Calculated properties

DFT-r2SCAN gives TiRuSi (space group Ima2) a volume per atom of 14.1 A^3/atom. Experimentally, it has a volume of 14.16 Å³/atom (diffraction). DFT-HSE06 predicts that monoclinic La2CdRhO6 (space group P2_1/c) has a computed smallest direct band-gap energy Eg,dir of 1.55 eV. r2SCAN+rVV10 gives monoclinic La4SiPS2 (space group P2/m) a plasma frequency of 3.29 eV, a vF,rms of 6.44 ×10⁵ m/s, a product of resistivity and mean free path of 29.3 ×10⁻¹⁶ Ω m², a lowest plasma frequency ωp of 3.27 eV, a largest principal plasma frequency of 3.32 eV and a ρλ along the most favorable axis of 28.8 ×10⁻¹⁶ Ω m². DFT-r2SCAN gives tetragonal Co4AuGa5 (space group P4/mmm) (remark: elastically unstable) a stiffness coefficient c11 of 227 GPa, a stiffness coefficient c12 of 126 GPa, a stiffness coefficient c13 of 136 GPa, a stiffness coefficient c33 of 203 GPa, a stiffness coefficient c44 of -8.6 GPa and a stiffness coefficient c66 of 90.5 GPa. DFT-HSE06 predicts that Na2PuO4 (space group Pbam) has a computed band gap of 2.54 eV. r2SCAN+rVV10 predicts that tetragonal Fr2TaI6 (space group I4/mmm) has a computed band gap of 0.07 eV. r2SCAN+U shifted to the HSE06 gap predicts that triclinic Li3FeIrO5 (space group P-1) has a zero-frequency electronic refractive index of 2.35, an electronic contribution to the dielectric constant of 5.54, a refractive index n (λ = 589 nm) of 2.06, a Δn(λ → ∞) of 0.531, a 589 nm birefringence of 0.309 and an optical absorption edge at 1 μm⁻¹ (direct transitions only) of 1.61 eV. DFT-r2SCAN predicts that tetragonal Ta2NbSb (space group P4_2/mmc) has a plasma frequency of 2.46 eV, a vF,rms of 3.78 ×10⁵ m/s, a product of resistivity and mean free path of 32.1 ×10⁻¹⁶ Ω m², a lowest plasma frequency ωp of 2.45 eV, a largest principal plasma frequency of 2.47 eV and a ρλ along the most favorable axis of 31.1 ×10⁻¹⁶ Ω m². r2SCAN+rVV10 predicts that monoclinic C12H12N4O8P2Zn2 (space group P2_1/c) has a shortest O–H distance of 0.99 Å, a shortest C–H distance of 1.08 Å, a shortest C–N distance of 1.32 Å, a C–C nearest-neighbor distance of 1.36 Å, a shortest P–O distance of 1.52 Å and a shortest Zn–O distance of 1.92 Å. DFT-HSE06 gives Cs2NpPuSe4 (space group P2/m) a computed band gap of 1.48 eV. r2SCAN+U predicts that triclinic Co2As2O5 (space group P-1) has a modulus of rigidity of 27.5 GPa, an elastic modulus (E) of 69.2 GPa, a transverse contraction ratio of 0.26, a crystallographic density Dx of 4.76 g/cc, a bulk modulus of 41.6 GPa and an AU of 1.0. DFT-r2SCAN predicts that hexagonal Ni3GaB (space group P6_3/mmc) has an unsigned quadrupole coupling constant (QCC) of Ga of 45.3 MHz, a maximum gallium nuclear quadrupole resonance (NQR) frequency of 22.7 MHz, an EFG Vzz (B) of 0.79 ×10²¹ V/m², an asymmetry parameter of the electric field gradient at B of 0.00, an unsigned quadrupole coupling constant (QCC) of B of 0.777 MHz and a maximum boron nuclear quadrupole resonance (NQR) frequency of 0.388 MHz.